Computed values

CsTl2NbTe4 (space group I-42m) was studied in r2SCAN, where its E_form equals -0.64 eV atom⁻¹. Within PBEsol, Sr3Sc2Cu2O5Se2 (space group #139) is found to have an incompressibility of 96 GPa. Within r2SCAN, Cr2TiNbHf2N6 (space group #5) is found to have an E_form of -1.38 eV atom⁻¹. Rb2Ca2SbBi (space group #99) (under uniaxial strain of -3% in the [100] direction) was studied in PBEsol, where its V/N equals 39.9 Å3/atom. Ag2SnSb (space group #160) was studied in PBEsol, where its average DOS within approximately ±0.2 eV of the Fermi level equals 0.399 states/eV per atom, its ⟨v_F⟩ equals 8.712 10⁵ m/s, its direction-averaged Drude plasma frequency equals 6.171 eV, its ω_p (basal plane) equals 5.758 eV, its intraband plasma frequency ω_p (E ∥ c) equals 6.923 eV and its direction-averaged resistivity scaling figure of merit (ρ_0λ) equals 12.48 10⁻¹⁶ Ω m². Within PET-MAD-S 1.6 (machine-learned potential), Y6Hg2AlIn3 (space group I4mm) is found to have a modulus of rigidity (Hill average) of 21.83 GPa, an isotropic Young's modulus in the Voigt–Reuss–Hill (VRH) scheme of 58.26 GPa, an elastic stiffness coefficient c11 of 104.6 GPa, an elastic stiffness coefficient c12 of 22.59 GPa, an elastic stiffness coefficient c13 of 53.32 GPa and an elastic stiffness coefficient c33 of 63.40 GPa. Within LAK, MoGaN2 (space group #156) is found to have an average DOS within approximately ±0.2 eV of the Fermi level of 0.586 states/eV per atom and a ⟨v_F⟩ of 2.948 10⁵ m/s. Within r2SCAN, Ti2Pb (space group #63) is found to have an average DOS within approximately ±0.2 eV of the Fermi level of 1.149 states/eV per atom. Within r²SCAN+D3(BJ), Hf3S2Se3Te (space group #156) (biaxially strained by -0.8% in the (0001) plane) is found to have a perpendicular strain ε_⊥ along the (0001) normal of 0.336 %. SrPb3Se4 (space group #65) (lattice parameters set to SrPb3S4 values) was studied in r2SCAN (remark: doubtful), where its static relative permittivity equals 45.1. Within AM05, La2YHf (space group #47) is found to have a V/N of 29.6 Å3/atom. Within rigid-ion Morse (force field), MgO (space group Fm-3m) (-1% uniaxial strain along [001]) is found to have a V/N of 9.5 Å3/atom. In the lab, unstrained MgO (Fm-3m) shows a volume of 9.35 Å³/atom (300 K, diffraction). Within PET-OMAD-S (machine-learned potential), Al3P2As (space group #44) (biaxially strained by +0.8% in the (001) plane) is found to have a V/N of 21.4 Å3/atom. Zr2SSeTe2 (space group #156) was studied in r²SCAN+D3(BJ) (remark: without LO-TO splitting), where its top zone-centre optical mode equals 312 cm⁻¹. Within PBEsol+SOC, CoSn2I6 (space group C2/m) is found to have a magnetic moment of 0.33 μB per atom. Within HSEsol+SOC, Zr3W (space group #71) is found to have a V/N of 20.6 Å3/atom.